Calculated properties

Ti2PtAl3 (space group Cmmm) was studied in r2SCAN, where its Ti-site μ_spin magnitude (incl. SOC) equals 0.45 μ_B. Within r2SCAN, ZnAm6Si2S14 (space group P3) is found to have a DOS at EF of 0.43 per eV per atom. Within r2SCAN, CoCuZnGa (space group P4mm) is found to have a maximum spin moment within an atomic sphere of 1.14 μ_B. Ta2NbGa (space group P4/mmm) was studied in r2SCAN, where its elastic stiffness C11 equals 279 GPa, its elastic stiffness C12 equals 159 GPa, its elastic stiffness C13 equals 122 GPa, its elastic stiffness C33 equals 322 GPa, its elastic stiffness C44 equals 81.0 GPa and its elastic stiffness C66 equals 97.9 GPa. WPd12Al3 (space group P4/mmm) was studied in r2SCAN, where its tungsten 5d density of states at the Fermi energy per eV per tungsten atom equals 0.97, its palladium 4d density of states at the Fermi energy per eV per palladium atom equals 0.39 and its aluminum 3p density of states at the Fermi energy per eV per aluminum atom equals 0.18. Within r2SCAN, MgCoRuP2 (space group I-4m2) is found to have a ⟨q_Bader⟩(Mg) of 1.67 e, a ⟨q_Bader⟩(Co) of -0.03 e, a ⟨q_Bader⟩(Ru) of -0.45 e and a ⟨q_Bader⟩(P) of -0.59 e. MnCu7 (space group Fm-3m) was studied in r2SCAN, where its calculated E_gap equals 0.00 eV. Within r2SCAN shifted to the HSE06 gap, CsNdP4O12 (space group P21) (remark: 4f levels left out) is found to have an optical absorption edge at 1 μm⁻¹ (direct transitions only) of 7.81 eV, a calculated optical absorption onset relative to Eg of 0.64 eV, an optical absorption edge at 10 μm⁻¹ (direct transitions only) of 7.97 eV, a 589 nm absorption coefficient due to k-conserving transitions of 0.00 per μm and a maximum theoretical PV efficiency for a 0.5-micrometer-thick absorber (direct absorption only) of 0.0 %. Within r2SCAN, Y2PtAu (space group Amm2) is found to have a resistivity–mean free path product along the worst axis of 24.6 ×10⁻¹⁶ Ω m². Within r2SCAN+rVV10 shifted to the HSE06 gap, Ra2Ca2Bi2O (space group I4/mmm) is found to have a refractive index in the long-wavelength limit of 2.96, an ion-clamped dielectric constant of 8.77, a real refractive index (589 nm) of 3.41, a long-wavelength refractive-index anisotropy of 0.196, a Δn(589 nm) of 0.272 and an optical absorption edge at 1 μm⁻¹ (direct transitions only) of 0.95 eV. In experiments on ScTe (P63/mmc), the volume is 24.71 Å³/atom (293 K, diffraction). Within r2SCAN+rVV10, ScTe (space group P-6m2) is found to have a cell volume per atom of 25.3 A^3/atom. Sc3Pd4P4 (space group Immm) was studied in r2SCAN, where its CIE L* equals 74, its CIELAB a* equals 1, its b* value equals 1 and its C* (CIELAB color) equals 2.